DFT results

HSE06@PBE run on fluorite cadmium fluoride finished: computed smallest direct gap = 5.732 eV; vs measured: smallest direct gap = 8.4 eV
HSE06@PBE run on CsCl-type CsBr (Pm-3m), on the lattice of CsAu finished: computed smallest direct gap = 5.645 eV; vs measured: unstrained CsBr (CsCl type, Pm-3m): band gap = 7.3 eV (mostly low-temperature values)
DFT (LDA) run on ordered Sn₀.₅Ge₀.₅Se₀.₂₅Te₀.₇₅ (Pm), -0.75% uniaxial strain along [100] finished: computed smallest direct gap = 0.347 eV
HSE06@PBE run on β-silicon nitride, started as P63/m finished: computed smallest direct gap = 5.960 eV; vs measured: Si3N4 (γ, spinel, Fd-3m): band gap = 5.05 eV (direct)